Calculated properties

DFT (PBEsol) predicts that Al2InSc2N5 (C2/m) ((010) biaxial strain, ε = +0.5%) has a conduction-band effective mass of 0.56 m_0.

DFT (PBE) predicts that ordered Zr0.5Ti0.5Si (Pmn2_1) (5 GPa) has a lattice parameter a of 3.691 Å, a cell parameter along the b axis of 6.683 Å, a lattice parameter c of 5.132 Å, a mass density of 5.122 g/cm³, an average nearest-neighbour interatomic distance of 2.518 Å and a shortest Si nearest-neighbour distance of 2.417 Å.

r2SCAN meta-GGA predicts that Li3Ag3SbAs (P3m1) (remark: doubtful: it includes the strain energy of another functional's geometry) has a formation enthalpy of -0.37 eV/atom.

optB88-vdW predicts that MoW3S6Se2 (P3m1) (+3% strain applied along the [11-20] axis) has a conduction-band effective mass of 0.66 m_0.

DFT (PBE) predicts that Tl-2201 (Tl2Ba2CuO6) (I4/mmm) has a lattice parameter a of 3.909 Å, a lattice parameter c of 23.86 Å, a mass density of 7.678 g/cm³ and an average nearest-neighbour interatomic distance of 2.145 Å. Measurements on Tl2Ba2CuO6 (I4/mmm) find a = 3.87, c = 23.24 Å (tetragonal) and a density of 8.06 g/cm³.

r2SCAN+D3(BJ) gives molybdenum mononitride (MoN) (P6_3/mmc) a formation enthalpy of -0.56 eV/atom. In the lab, MoN (phase not stated) shows a formation enthalpy of -17 kcal/mol.

DFT (PBE) gives TiZrO4 (Cmmm) (on the lattice of HfZrO4) a computed energy gap of 1.91 eV. As measured, unstrained TiZrO4 (alloy, Pbcn) has a band gap of 3.65 eV (diffuse reflectance at room temperature).

DFT (PBE) gives zinc-blende CuCl (F-43m) (+3% uniaxial strain along [110]) (remark: without LO-TO splitting) a highest-frequency Γ mode without LO–TO splitting of 137 cm⁻¹. Measurements on unstrained CuCl (F-43m) find a highest zone-centre phonon of 173 cm⁻¹ (single crystal, 80 K, Raman).

DFT (PBE) predicts that VTa2MoO8 (Cm) ((001) biaxial strain, ε = -0.5%) has a lattice parameter a of 12.21 Å, a cell parameter along the b axis of 3.991 Å, a lattice parameter c of 6.756 Å, a mass density of 6.699 g/cm³, an average nearest-neighbour interatomic distance of 1.925 Å and a shortest Mo nearest-neighbour distance of 1.773 Å.

SevenNet-l3i5 (machine-learned potential) predicts that niobium phosphide (NbP) (Fm-3m) has a polycrystalline shear modulus in the Voigt-Reuss-Hill approximation of 38.05 GPa, a VRH Young's modulus of 105.3 GPa, a ΔE relative to I41md of 272.3 meV per atom and a Poisson's ratio (Hill) of 0.384.

HSE06 hybrid DFT predicts that MoReTe4 (P-6m2) (at 2 GPa) has a net magnetic moment μ of 0.17 Bohr magnetons per atom.

vdW-DF2 predicts that cesium oxide (Cs2O) (R-3m) (remark: doubtful: it relaxed to a cell whose proportions differ from the given one's by over 8%) has a directional harmonic mean hole mass ⟨1/mh*⟩⁻¹ of 2.874 m_0.